{"compound": "Ag2In2IClBr2", "space_group": "P4mm", "method": "PBEsol", "energy of formation [eV per atom]": -0.56}
{"compound": "FeCoPdNi intermetallic", "space_group": "Pmmm", "system": "-2% uniaxial strain parallel to [100]", "method": "PBEsol", "volume [Å³ per atom]": 11.7}
{"compound": "SrPbZr₂O₆ (strontium lead zirconium oxide)", "space_group": "I4̄2m", "method": "PBEsol", "lattice constant a [Å]": 5.758, "lattice constant c [Å]": 8.352, "density [g/cm³]": 6.876, "mean distance to the nearest neighbour [Å]": 2.193, "shortest distance from O to its first shell of neighbours [Å]": 2.088, "longest distance from O to its first shell of neighbours [Å]": 2.090}
{"compound": "CuCoAl intermetallic", "space_group": "Pmmm", "system": "lattice parameters set to CuRhAl values", "method": "PBEsol", "mean distance to the nearest neighbour [Å]": 2.473, "mean distance from the Co site to its 10 nearest neighbours [Å]": 2.552}
{"compound": "BiCs₂SbO₄", "space_group": "P1", "method": "PBE+D3", "energy of formation [eV per atom]": -1.39}
{"compound": "K₄BeP₂ (potassium beryllium phosphide)", "space_group": "R3̄m", "method": "SevenNet-l3i5 (machine-learned potential)", "volume [Å³ per atom]": 32.2, "experiment": "volume = 32.36 Å³/atom (diffraction)"}
{"compound": "LiPd₂Sb (lithium palladium antimonide)", "space_group": "Fm3̄m", "method": "PBE", "volume [Å³ per atom]": 16.1}
{"compound": "Sb₂Te₃", "system": "2D form, +1.6% uniaxial strain along the shortest lattice vector", "method": "PBE", "lowest optical phonon at the zone centre (negative if imaginary) [cm⁻¹]": 44.44}
{"compound": "SrCu₂O₃ (strontium copper oxide)", "space_group": "Cmmm", "system": "-3.6% isotropic strain within the (010) plane", "method": "r2SCAN", "density of states within about 0.2 eV of the Fermi level [states/eV per atom]": 0.321, "energy relative to the unstrained cell [meV/atom]": 21.71, "mean in-plane stress, positive in tension [GPa]": -7.611}
{"compound": "Cs2SnPCl", "space_group": "P-6m2", "method": "PBEsol", "density of states within about 0.2 eV of the Fermi level [states/eV per atom]": 0.485}
{"compound": "beta-Cu₂P₂O₇", "system": "+0.5% isotropic strain within the (100) plane", "method": "PBEsol", "remark": "not the ground state", "volume [Å³ per atom]": 11.1, "experiment": "unstrained Cu2P2O7 (C2/m): volume = 10.91 Å³/atom (diffraction)"}
{"compound": "La₂Se₂HI", "space_group": "Pmm2", "method": "PBE+D3(BJ)", "density [g/cm³]": 5.876, "mean distance to the nearest neighbour [Å]": 2.691, "lattice constant a [Å]": 4.017, "lattice constant b [Å]": 4.109, "lattice constant c [Å]": 9.649, "mean distance from the La site to its first shell of neighbours [Å]": 2.360}
{"compound": "Ga₂In₄As₃Sb₃", "space_group": "Amm2", "method": "PBE", "energy of formation [eV per atom]": 0.00}
{"compound": "In₃Ge₂ (indium germanide)", "space_group": "R3̄m", "method": "PET-OMat-S (machine-learned potential)", "remark": "doubtful: it includes the strain energy of another functional's geometry", "energy of formation [eV per atom]": 0.17}
{"compound": "ordered Sn₀.₁₂₅Si₀.₈₇₅", "space_group": "P4̄3m", "method": "GFN1-xTB (tight binding)", "shear modulus (Hill average) [GPa]": 39.69, "Young's modulus (Hill average) [GPa]": 103.1, "elastic constant C11 [GPa]": 124.7, "elastic constant C12 [GPa]": 65.47, "elastic constant C44 [GPa]": 48.31}
{"compound": "Ag₂CoMnO₄ (silver cobalt manganese oxide)", "space_group": "I4̄m2", "method": "PBE+U", "density of states within about 0.2 eV of the Fermi level [states/eV per atom]": 0.475, "spin polarisation near the Fermi level [%]": -38.37, "largest spin moment on one atom [μB]": 4.029}
{"compound": "Zn₂HfSnN₄ (zinc hafnium tin nitride)", "space_group": "Pc", "system": "+0.75% uniaxial strain parallel to [010]", "method": "PBE", "energy relative to the unstrained cell [meV/atom]": 0.357, "uniaxial stress, positive in tension [GPa]": 1.126}
{"compound": "ω-Ti", "method": "r2SCAN", "density of states within about 0.2 eV of the Fermi level [states/eV per atom]": 0.803, "mean Fermi velocity [10⁵ m/s]": 2.254}
{"compound": "Pb₂SnTiO₆ (lead tin titanium oxide)", "space_group": "P4mm", "method": "LDA", "mean electron mass [electron masses]": 0.49}
{"compound": "ordered In₀.₅Al₀.₅N", "space_group": "P3m1", "method": "PBE", "remark": "doubtful", "mean electronic relative permittivity": 6.094, "long-wavelength refractive index (mean over directions)": 2.469}
{"compound": "Sb₄O₅S₅", "space_group": "P1̄", "method": "PBE", "energy of formation [eV per atom]": -0.25}
{"compound": "ZnI₂ (zinc iodide)", "system": "2D form", "method": "PBEsol+D3(BJ)+SOC", "electron affinity [eV]": 3.02}
{"compound": "PdSe", "space_group": "P63mc", "method": "SCAN", "density of states within about 0.2 eV of the Fermi level [states/eV per atom]": 0.842, "mean Fermi velocity [10⁵ m/s]": 4.822}
{"compound": "Ti₃NbN₄ (titanium niobium nitride)", "space_group": "P4/mmm", "method": "PBE", "volume [Å³ per atom]": 9.9}
{"compound": "ordered AlAs₀.₇₅Sb₀.₂₅", "space_group": "Cm", "method": "SCAN", "remark": "doubtful: it includes the strain energy of another functional's geometry", "energy of formation [eV per atom]": -0.46}
{"compound": "Ba₃Ti₂PbO₉ (barium titanium lead oxide)", "space_group": "Cmmm", "method": "PBEsol", "calculated smallest direct gap [eV]": 1.955}
{"compound": "RbGaF₄ (rubidium gallium fluoride)", "space_group": "I4̄m2", "method": "PBE", "mean electron mass [electron masses]": 0.64}
{"compound": "AgInW₂O₈ (silver indium tungsten oxide)", "space_group": "P2", "method": "r2SCAN", "mean electron mass [electron masses]": 2.30}
{"compound": "TaWMo₂N₄ (tantalum tungsten molybdenum nitride)", "space_group": "P3m1", "method": "r2SCAN+rVV10", "density of states within about 0.2 eV of the Fermi level [states/eV per atom]": 0.678}
{"compound": "SnPbSrBaO₆", "space_group": "I4̄", "method": "SevenNet-l3i5 (machine-learned potential)", "remark": "without LO-TO splitting", "top optical phonon [cm⁻¹]": 620}
{"compound": "Ti₃Nb₃C₄ (titanium niobium carbide)", "space_group": "P3m1", "system": "lattice parameters set to Ti₃V₃C₄ values", "method": "LDA", "mean distance to the nearest neighbour [Å]": 2.049, "mean distance from the Nb site to its first shell of neighbours [Å]": 2.107}
{"compound": "hexagonal InGaO3", "space_group": "P63/mmc", "method": "MACE-MPA-0 (machine-learned potential)", "remark": "without LO-TO splitting", "top optical phonon [cm⁻¹]": 615}